Simulation summary

PET-MAD-S 1.6 (machine-learned potential) run on tetragonal SnP finished: V/N = 22 A^3/atom
PET-OMAD-S (machine-learned potential) run on tetragonal BaSr2Sn3O9 [P4/mmm, No. 123] finished: V/N = 14 A^3/atom
DFT-PBE run on AlSb [F-43m] finished: ρ = 4.101 g/cm³, mean NN distance = 2.694 Å, lattice parameter a = 6.222 Å, average distance from the Al site to its 4 nearest neighbors = 2.694 Å; vs experiment: density = 4.26 g/cm³ (cubic, 298 K), a = 6.135 Å (zinc blende)
DFT-PBE run on tetragonal Ba2ZrTiO6 [P4/mmm, No. 123], -1.2% uniaxial strain along [110] (remark: doubtful) finished: directionally averaged hole effective mass (harmonic mean) = 1.262 mₑ
DFT (LDA) run on rhombohedral NiPtF6 [R-3, No. 148], -1.5% biaxial strain in the (0001) plane finished: out-of-plane strain normal to (0001) = 1.489 %
DFT-PBEsol run on monoclinic HfZrO4 [Pc, No. 7], +0.75% uniaxial strain along [001] finished: lattice parameter a = 5.106 Å, b = 5.170 Å, lattice parameter c = 5.310 Å, ρ = 8.023 g/cm³, mean NN distance = 2.073 Å, min. Hf–1NN distance = 2.035 Å
DFT-PBEsol run on rhombohedral In2GaAlO6 [R3, No. 146], +2% uniaxial strain along [0001] finished: directionally averaged hole effective mass (harmonic mean) = 1.592 mₑ, E(ε) − E(0) = 2.486 meV per atom, axial stress under uniaxial loading (tensile positive) = 4.106 GPa
DFT-PBEsol run on tetragonal ZrVAl6 [P4/mmm, No. 123] finished: lattice parameter a = 4.023 Å, lattice parameter c = 7.823 Å, ρ = 3.988 g/cm³, mean NN distance = 2.751 Å, min. Zr–1NN distance = 2.845 Å, longest Zr–X distance (X = first-shell neighbor) = 2.895 Å
MACE-MPA-0 (machine-learned potential) run on hexagonal AgInPb2 [P-6m2, No. 187] finished: formation enthalpy = 0.1 eV atom⁻¹
DFT-PBEsol run on monoclinic ScTaO4 [Pc, No. 7] finished: effective mass of electrons = 1.22 mₑ
DFT-PBE run on tetragonal LiAgClBr [P4/mmm, No. 123], +2.4% biaxial strain in the (100) plane, other dimensions held finished: theoretical min. direct gap = 2.977 eV
DFT-r2SCAN run on Pt3PdSiGe3 [Pm], on the lattice of Pt3NiSiGe3 finished: average DOS within approximately ±0.2 eV of the Fermi level = 0.235 states/eV per atom
PBEsol+D3(BJ) run on Al4B3P7 [Cm] (remark: doubtful) finished: effective mass of electrons = 0.35 mₑ
DFT-PBEsol run on ReSSe, atomically thin sheet finished: formation enthalpy = -0.2 eV atom⁻¹
PW91 run on trigonal Nb2CN [P3m1, No. 156] (remark: doubtful: it includes the strain energy of another functional's geometry) finished: ΔE relative to the P-3m1 ordered structure (8% unlike pairs) = -15.22 meV per atom
DFT-r2SCAN run on orthorhombic AgCu3Ni2Sn2 [Pmm2, No. 25], -0.75% uniaxial strain along [100] finished: longest Ag–X distance (X = first-shell neighbor) = 2.828 Å, average lateral strain = 0.329 %
DFT-r2SCAN run on orthorhombic ZrTiMo2Si4 [Pmm2, No. 25], -1% uniaxial strain along [001] finished: lattice parameter a = 3.045 Å, b = 7.895 Å, lattice parameter c = 5.225 Å, ρ = 5.860 g/cm³, mean NN distance = 2.574 Å, min. Mo–1NN distance = 2.504 Å
DFT-PBEsol run on Ca5Zn2O7 [C2/m] finished: theoretical band gap Eg = 3.0 eV
r2SCAN+D3(BJ) run on Sb2O3 [Fd-3m], +1% biaxial strain in the (001) plane finished: effective mass of electrons = 0.58 mₑ
MACE-MPA-0 (machine-learned potential) run on monoclinic Ga5AlN3Sb3 [Pm, No. 6], +2% biaxial strain in the (010) plane finished: E(ε) − E(0) = 2.634 meV per atom, average in-plane stress (σxx + σyy)/2 (tensile > 0) = 0.900 GPa
DFT-PBEsol run on Ti2CrN3 [C2/m], +1.5% shear strain between [010] and [001] finished: mean NN distance = 2.052 Å, min. Ti–1NN distance = 2.047 Å, longest Ti–X distance (X = first-shell neighbor) = 2.114 Å
DFT-PBEsol run on K2HF [P4/mmm], +3% biaxial strain in the (110) plane finished: effective mass of electrons = 0.73 mₑ
HSE06@PBE run on monoclinic LaLuTa2O8 [C2, No. 5], -1.2% biaxial strain in the (100) plane finished: theoretical min. direct gap = 5.963 eV
RPBE run on tetragonal Pb2ZrTiO6 [P4mm, No. 99] finished: V/N = 15 A^3/atom
PET-OMAD-S (machine-learned potential) run on Ga2Al2SnO8 [C2/m] finished: V/N = 11 A^3/atom
PW91 run on Hf2SSeTe2 [P3m1], P3m1 order with 30% unlike pairs (remark: doubtful: it includes the strain energy of another functional's geometry) finished: formation enthalpy = -1.1 eV atom⁻¹
HSEsol run on cubic CsLiCrO4 [F-43m, No. 216] finished: theoretical min. direct gap = 4.219 eV
DFT-PBE run on TlI, sheet finished: E_vac − E_CBM = 2.6 eV
GW (G₀W₀@PBE) run on wurtzite GaP [P63mc, No. 186], +3% biaxial strain in the (11-20) plane finished: theoretical band gap Eg = 1.8 eV; vs experiment: GaP (P63mc): band gap = 2.19 eV (nanostructure, film, 10 K, photoluminescence excitation)
MACE-MPA-0 (machine-learned potential) run on rutile VO2 [P42/mnm] (remark: doubtful: it relaxed to a cell whose proportions differ from the given one's by over 8%) finished: isotropic shear modulus μ (Hill approximation) = 85.25 GPa, aggregate Young's modulus Y (VRH) = 225.3 GPa, C11 = 272.8 GPa, C12 = 166.8 GPa, C13 = 169.7 GPa, C33 = 344.6 GPa
DFT-r2SCAN run on cubic VFe2Al [Fm-3m, No. 225] finished: incompressibility = 240 GPa
DFT (LDA) run on monoclinic Sn3GeO4 [Cm, No. 8] (remark: doubtful: it includes the strain energy of another functional's geometry) finished: formation enthalpy = -1.2 eV atom⁻¹